{"compound": "Hg3Zn2Te5", "space_group": "I-4m2", "system": "-2.4% uniaxial strain along [001]", "method": "GGA-PBEsol", "lowest optical phonon frequency at Γ (imaginary shown as negative) [1/cm]": 19.75}
{"compound": "MgBe5S2Te4", "space_group": "P3m1", "system": "uniaxial strain ε = +1.5% along [0001]", "method": "GGA-PBEsol", "energy difference ΔE with respect to the unstrained lattice [meV atom⁻¹]": 1.847, "axial stress under uniaxial loading (tensile positive) [GPa]": 1.884}
{"compound": "ZrAgCuSn", "space_group": "F-43m", "method": "GGA-PBEsol", "atomic volume [Å³ per atom]": 18}
{"compound": "Cs2SrMg2S4", "space_group": "C2/m", "method": "HSE", "cell parameter a [Å]": 16.36, "unit cell dimension b [Å]": 4.253, "cell length c [Å]": 8.208, "density [g/cm3]": 3.264, "average nearest-neighbor distance [Å]": 2.739, "angle β between the conventional lattice vectors a and c [degrees]": 109.1}
{"compound": "Ta2CSn", "space_group": "R-3m", "method": "r2SCAN+SOC", "atomic volume [Å³ per atom]": 16}
{"compound": "Li4Sr3SnSiN6", "space_group": "Cm", "method": "GGA-PBEsol", "atomic volume [Å³ per atom]": 13}
{"compound": "ZrNb2W", "space_group": "P4/mmm", "method": "PET-OMat-S (machine-learned potential)", "bulk modulus B_0 [GPa]": 141}
{"compound": "BaAlSiF", "space_group": "P4/nmm", "method": "r²SCAN", "cell parameter a [Å]": 4.201, "cell length c [Å]": 9.887, "density [g/cm3]": 4.024, "average nearest-neighbor distance [Å]": 2.597}
{"compound": "Cs2SrCd2S4", "space_group": "C2/m", "method": "HSE", "theoretical band-gap energy [eV]": 2.9}
{"compound": "K2S", "space_group": "Pnma", "method": "HSE", "theoretical band-gap energy [eV]": 3.3}
{"compound": "ordered Cs0.5Rb0.5HBr2", "space_group": "I422", "method": "evGW0@r2SCAN", "theoretical smallest direct gap [eV]": 7.345}
{"compound": "SrSnP2O8", "space_group": "C2/m", "expt.": "SrSnP2O8 (C2/c): volume 13.23 Å³/atom (293 K, diffraction)", "method": "mBEEF", "atomic volume [Å³ per atom]": 14}